Rb2LiMnH6 (space group P-3m1) / DFT-PBEsol / G_VRH: 10.49 GPa / E_VRH: 26.15 GPa / elastic stiffness constant C11: 36.66 GPa / elastic stiffness constant C12: 12.22 GPa / elastic stiffness constant C13: -1.09 GPa / elastic stiffness constant C33: 62.12 GPa
Li3VO4 (lithium orthovanadate) (space group C2/m), on the lattice of Li3NbO4 / LDA (VWN) / calculated direct gap Eg,dir: 1.148 eV; vs lab value: unstrained Li3VO4 (Pmn21): optical gap = 3.87 eV (single crystal, UV-visible transmission edge)
Cu2CdSiSe4 (space group I-42m) / WC / V/N: 22.0 Å³ per atom
Rb3AuGe4 (space group Pmmn) / hybrid DFT (HSE06) / calculated E_gap: 1.39 eV
GaBiTe2 (space group R-3m) / DFT (LDA) (remark: doubtful: the gap is so narrow that the bands may be crossed or inverted) / calculated direct gap Eg,dir: 0.080 eV
Ca2TaCo4Si3 (space group P-4m2), on the lattice of Ca2TaIr4Si3 / DFT (r2SCAN) / ⟨dNN⟩: 2.561 Å / average distance from the Co site to its first coordination shell: 2.439 Å
Sc4Bi3S (space group Cmmm) / HISS / calculated E_gap: 0.00 eV
KMoOsO6 (space group P-31m) / DFT-PBEsol / DOS near EF (about ±0.4 eV): 0.461 states/eV per atom / spin polarization P close to the Fermi level: 5.65 % / highest spin moment of any atom: 0.196 Bohr magnetons